DFT results

vdW-DF2 predicts that LiIrSSe [R3m] has a theoretical band gap of 0.7 eV.
HSE03+SOC predicts that In₂Ga₅P₇ [I-4m2] has a theoretical smallest direct gap of 1.875 eV.
DFT (LDA) predicts that Rh₂IrSb [I4/mmm] has a volume of 15 Å³/atom.
DFT-PBEsol gives MgZn₅S₅Se [Cm] a volume of 20 Å³/atom.
hybrid DFT (HSE06) gives NbSi [P2₁3] (remark: doubtful: it includes the strain energy of another functional's geometry) an energy relative to the Cmcm structure of 102.2 meV/atom.
DFT (r2SCAN) gives Ag₂Zn₂TeO₆ [C2/m] a lowest optical phonon at the zone centre (negative if imaginary) of 57.30 cm⁻¹.
r2SCAN+rVV10 gives La₂Au₃Ga [Pmm2] (remark: doubtful: it includes the strain energy of another functional's geometry) a formation energy of -0.9 eV/atom.
DFT-PBEsol gives Tl₂SnPbBr₆ [R3] a formation energy of -0.9 eV/atom.
r2SCAN+rVV10 predicts that 2H-WS2 [P63/mmc] (+2% uniaxial strain along [1-100]) has a theoretical smallest direct gap of 1.781 eV. Experimentally, WS2 (P63/mmc) has a smallest direct gap of 1.97 eV (roughly, as the A exciton's energy, at an unstated temperature, by spectroscopic ellipsometry, on exfoliated multilayer flakes).
WC predicts that CdLa₃O [Pm-3m] has a formation energy of -1.3 eV/atom.
DFT (r2SCAN) gives ZrGa [P4/mmm] (on the lattice of ZrAl) a resistivity times mean free path, ρλ (in the basal plane) of 8.716 10⁻¹⁶ Ω m² and a resistivity times mean free path, ρλ (along c) of 14.12 10⁻¹⁶ Ω m².
DFT-PBEsol gives Cd₄Mg₂STe₅ [P3m1] an elastic Debye temperature of 174.0 K.